Computed values

HSE06 predicts that Tl2PtS2 (Immm, no. 71) has a calculated band gap of 0.17 eV.

Experimentally, BeGeN2 (Pmc21) has a band gap of 4.9 eV (powder, diffuse reflectance). HSE06 predicts that BeGeN2 (Pmc2_1, no. 26) has a calculated band gap of 4.86 eV.

r2SCAN gives Cs2HgMnCl6 (Fm-3m, no. 225) a calculated band gap of 0.63 eV.

PBEsol predicts that defect chalcopyrite CdAl2Te4 (I-4, no. 82) has a calculated band gap of 1.70 eV.